| formula | space group | system | theory | remark | result | measured |
|---|---|---|---|---|---|---|
| ordered UGa1.5Al0.5 | P-6m2, No. 187 | - | DFT-r2SCAN | - | largest atomic magnetic moment 2.55 μB; volume magnetization μ0M 0.00 T; unsigned degree of spin polarisation at EF 0.00 % | - |
| InPtLi2 | F-43m, No. 216 | - | r²SCAN+rVV10 | - | density 8.58 g/cc; energy relative to competing phases -47 meV per atom; E_coh 3.59 eV per atom; DOS at the Fermi level 0.34 per eV per atom | - |
| Sr9Bi3N2 | P-3m1 | - | r²SCAN+rVV10 | - | ρλ figure of merit 57.2 10⁻¹⁶ Ω m²; product of bulk resistivity and mean free path along the most favourable axis 54.0 10⁻¹⁶ Ω m²; ρλ figure of merit along the least favorable axis 64.8 10⁻¹⁶ Ω m²; current spin polarization P (majority minus minority) 0.00 % | - |
| PbFeO4B | Pnma, No. 62 | - | r²SCAN+U | - | density 6.31 g/cc; energy relative to competing phases -5 meV per atom | - |
| InPd2Y | P63/mmc, No. 194 | - | phonons alone in r²SCAN, at 300 K | - | electron MFP at 300 K (r²SCAN, incl. SOC correction if any) 7.5 nm; phonon-limited electrical resistivity at 300 K (r2SCAN, including any spin-orbit correction) 16.23 μΩ·cm | - |
| tetradymite-type Bi2Te2Se | R-3m | - | DFT-r2SCAN | - | compression modulus 20 GPa | Bi2Te2Se (alloy, R-3m): bulk modulus 38.3 GPa (synchrotron powder diffraction) |
| (11-20)-oriented ordered Mg0.8Cd0.2Te surface | R3m, No. 160 | - | DFT-r2SCAN | - | surface energy σ 0.36 J m⁻² | - |
| double perovskite WFeCa2O6 | - | gap: own, wavelength: 500, thickness: 500 | r²SCAN+U with independent particles and r²SCAN+U's gap | - | spread in the absorption edge across light polarizations 0.21 eV; optical absorption coefficient α at 500 nm 13.14 per μm; maximum theoretical power conversion efficiency (PCE) of a solar absorber layer 500 nm thick 19.0 %; independent-particle electronic dielectric constant 5.12 | - |
| ZnInGaSe4 | I-4 | - | r²SCAN+rVV10 | - | magnetic moment per atom 0.00 μB per atom | - |
| Hg2CdTe2S | Cmc21 | - | HSE06 with spin-orbit coupling | - | HSE06+SOC band gap 0.46 eV | - |
| MnO2 | I4/m, No. 87 | - | Boltzmann equation in r²SCAN+U | without scattering by spins | κ_lat anisotropy (most conductive over least conductive direction) at T = 300 K calculated with r2SCAN+U 3.09; smallest principal value of the r2SCAN+U lattice thermal conductivity tensor at 300 K 35.97 W/(m K); directionally averaged κL at 300 K (BTE, r2SCAN+U) 61.02 W/(m K) | thermal conductivity 0.65 W/(m K) (α, 300 K, n-type, hydrothermally synthesized sample) |
| m-ZrO2 | - | - | TASK | - | calculated Eg^dir − Eg (TASK) 0.04 eV | - |
| (1 0 0)-oriented NaO3 surface | Imm2, No. 44 | - | DFT-r2SCAN | - | surface energy σ 0.27 J m⁻² | - |
| InSiP | Imm2, No. 44 | - | r²SCAN+rVV10 | - | compression modulus 77 GPa | - |
| TaFeP | Pnma | - | DFT-r2SCAN | - | formation energy -0.73 eV per atom | - |
| AlYTeO6 | P-31c, No. 163 | - | DFT-r2SCAN | - | density 5.28 g/cc; energy relative to competing phases -11 meV per atom; E_coh 5.60 eV per atom | - |
| Ti2RaO5 | C2, No. 5 | - | DFT-r2SCAN | - | formation energy -3.33 eV per atom | - |
| Dy3AlS6 | Cmc21 | - | DFT-r2SCAN | - | λ (r2SCAN, electron doping of 0.1 e/atom) 0.67; r2SCAN logarithmically averaged phonon energy ħω_log with 0.1 added electrons per atom 14.3 meV; superconducting Tc from an anisotropic r2SCAN calculation with 0.1 extra electrons/atom 5.4 K; superconducting critical temperature Tc with 0.1 added electrons per atom in r2SCAN 4.8 K | - |
| Ba3ThSe7 | Imm2 | - | Boltzmann equation in r²SCAN+rVV10 | - | coherence fraction κC/(κP + κC) at 300 K in vdW-corrected r2SCAN 8.38 %; κL anisotropy (max/min) at 300 K from the r²SCAN phonon BTE 1.34; 300 K lattice thermal conductivity (LTC) in the lowest-κ direction from r2SCAN Boltzmann transport calculations 1.32 W/(m K); mean fractional phonon linewidth ⟨Γ/ω⟩ at T = 300 K from vdW-corrected r²SCAN 1.9 %; orientation-averaged phonon thermal conductivity at 300 K from r²SCAN Boltzmann transport calculations 1.50 W/(m K) | - |
| CaGeO3 perovskite | Pnma | - | Boltzmann equation in r²SCAN | - | off-diagonal fraction κOD/κL at 300 K (BTE, r2SCAN) 9.28 %; κL anisotropy (max/min) at 300 K from the r²SCAN phonon BTE 1.11; 300 K lattice thermal conductivity (LTC) in the lowest-κ direction from r2SCAN Boltzmann transport calculations 8.39 W/(m K); mean fractional phonon linewidth at T = 300 K from r²SCAN Boltzmann transport calculations 2.05 %; r²SCAN-calculated mean κph at 300 K 8.84 W/(m K) | - |
| Y13Gd3O24 | P1, No. 1 | - | DFT-HSE06 | - | calculated Eg 5.52 eV | - |
| WC-type ZrSe | - | - | DFT-PBEsol | - | formation energy -1.48 eV per atom | - |
| SrZnB2O5 | C2 | (001) surface | DFT-r2SCAN | may be polar | surface energy σ 1.50 J m⁻² | - |
| WCrO4 | Cmmm, No. 65 | - | DFT-r2SCAN | - | atomic volume 10.5 Å3/atom | - |